According to DFT-PBEsol, tetragonal AuCu2SbS4 (#121) has an E_f of -0.2 eV atom⁻¹.

According to DFT-PBEsol, A15 V3Au (on the lattice of V3Ga) (remark: without LO-TO splitting) has a highest phonon wavenumber at q = 0 (without LO–TO splitting) of 269 cm^-1.

At the SCAN level, orthorhombic ordered Mg0.5Zn0.5O (#65) shows a calculated band gap of 2.5 eV. As measured, Mg0.5Zn0.5O (alloy, P63mc) has a band gap of 4.5 eV (film).

At the DFT-PBEsol level, monoclinic CaGe2O5 shows an E_f of -2.2 eV atom⁻¹.

According to DFT-HSE06, cubic Zr2NiAg (#225) (remark: doubtful: it includes the strain energy of another functional's geometry) has an E_f of 0.0 eV atom⁻¹.

According to DFT-PBEsol, trigonal GaAl5As5Sb (#156) has a calculated minimum direct energy gap of 0.157 eV.

At the DFT-r2SCAN level, orthorhombic SrCO3 (#44) (remark: doubtful: two programs disagree under PBEsol) shows a calculated band gap of 5.1 eV.

According to r2SCAN+rVV10, monoclinic ordered MgS0.6Se0.4 (#8) (-1.2% biaxial strain in the (001) plane) has a calculated minimum direct energy gap of 3.477 eV.

According to DFT-PBEsol, hexagonal Ti4CuInN2 (#187) has a volume per atom of 13 Å3/atom.

According to PET-OMAD-S (machine-learned potential), monoclinic ordered Rb0.5Cs0.5AgTe (#12) has a volume per atom of 35 Å3/atom.

At the DFT-r2SCAN level, cubic ordered Cs0.5Rb0.5VN2 (#216) (+1% uniaxial strain along [110]) shows a volume per atom of 18 Å3/atom.

According to DFT-PBEsol, tetragonal CdInGaSnAs4 (#82) has a S-wave velocity of the polycrystalline material of 2.244 km/s and a Debye temperature ΘD from the average sound velocity of 249.8 K.

According to DFT-HSE06, GdCuMnGe2 (I-4m2) has a lowest optical phonon frequency at Γ (imaginary shown as negative) of 87.58 cm^-1.

At the HISS level, cubic WIrTiAl (#216) shows a volume per atom of 15 Å3/atom.

According to r2SCAN+SOC, hexagonal TaTe (#187) has a volume per atom of 21 Å3/atom.

According to r2SCANh, InAl3Sb2As2 (Cm) (+1.6% biaxial strain in the (010) plane) has a calculated minimum direct energy gap of 0.593 eV.

At the optB88-vdW level, trigonal GaBNP (#156) (-1.2% biaxial strain in the (0001) plane) shows a reciprocal of the direction-averaged inverse hole effective mass of 0.406 m_0.

According to DFT-HSE06, orthorhombic NiSi (#62) (+1% biaxial strain in the (100) plane) has a ΔE vs. the undeformed cell of 1.961 meV atom⁻¹ and an average in-plane stress (tensile positive) of 2.230 GPa.

At the OFR2 level, TaPt (Pmma) shows a density of electronic states g(E) within roughly 0.2 eV on either side of the Fermi level of 0.805 states/eV per atom and an average vF of 3.951 10⁵ m/s.

According to DFT-r2SCAN, Fe3Al2Pb (P-6m2) has a lowest optical phonon frequency at Γ (imaginary shown as negative) of 104.6 cm^-1.

At the SevenNet-l3i5 (machine-learned potential) level, YZrInGa (P4mm) shows a volume per atom of 23 Å3/atom.

According to DFT-r2SCAN, rhombohedral La2Rh3Au (#166) has an E_f of -0.7 eV atom⁻¹.

According to DFT (LDA), Ga2Te3 (I41md) has a calculated band gap of 0.8 eV. In experiments on Ga2Te3 (F-43m), the band gap is 1.1 eV (298 K).

At the DFT-HSE06 level, Ta2W2Mo (I4mm) shows a C33 of 442.4 GPa, a C44 of 84.47 GPa, a VRH Poisson's ratio of 0.333, an isotropic aggregate VP of 4.926 km/s, a S-wave velocity of the polycrystalline material of 2.463 km/s and a Debye temperature ΘD from the average sound velocity of 323.2 K.

At the DFT-r2SCAN level, monoclinic Si3CO8 (#5) (remark: doubtful) shows a reciprocal of the direction-averaged inverse hole effective mass of 5.423 m_0.

According to PET-OMat-S (machine-learned potential), monoclinic ordered Al0.5Ga0.5SbO4 (#3) (+0.5% biaxial strain in the (001) plane) has a ΔE vs. the undeformed cell of 0.560 meV atom⁻¹ and an average in-plane stress (tensile positive) of 1.664 GPa.

According to DFT-HSE06, orthorhombic Li2SnO3 (#65) (+1.2% uniaxial strain along [100]) has a calculated band gap of 4.1 eV.

At the DFT-PBEsol level, monoclinic BaPbSe3 (#12) shows an E_f of -0.9 eV atom⁻¹.

According to DFT-r2SCAN, rhombohedral ordered Ba0.5Sr0.5I0.5Cl1.5 (#160) has a lattice constant a of 5.028 Å, a lattice constant c of 29.17 Å, a calculated density of 3.574 g cm⁻³ and a mean NN distance of 3.070 Å.

At the DFT-r2SCAN level, tetragonal RbF2 (#139) shows a volume per atom of 19 Å3/atom.

At the evGW0@r2SCAN level, B2Cl3I3 (Pm) (at 3 GPa) shows a calculated band gap of 5.0 eV.

According to evGW0@PBEsol, cubic NbIrPb (#216) (on the lattice of NbIrSn) has a calculated band gap of 1.0 eV.